Computed values

Q: What does PBEsol give for vanadium dioxide(B)?
A: The lattice parameter a is 11.88 Å, the unit-cell parameter b is 3.704 Å, the c lattice constant is 6.318 Å, the density ρ is 4.144 g cm⁻³, the mean nearest-neighbour distance is 1.805 Å and the β (conventional cell) is 106.9 degrees.
When VO2 (C2/m) is measured, a = 12.03, b = 3.69, c = 6.42 Å (powder, on the paper's own axes) and the density is 4.05 g/cm³ (VO2(B)).

Q: What does PBEsol give for alpha-beryllium oxide (ε_[11-20] = +2%, uniaxial)?
A: The lattice parameter a is 2.699 Å, the c lattice constant is 4.365 Å, the density ρ is 2.980 g cm⁻³, the mean nearest-neighbour distance is 1.647 Å, the shortest O–X distance (X in the first shell) is 1.647 Å and the first-shell O bond distance (max.) is 1.659 Å.
Experiment gives unstrained BeO (P63mc) a density of 3.03 g/cm³ (293 K). Experiment gives unstrained BeO (wurtzite, P63mc) a = 2.68, c = 4.37 Å.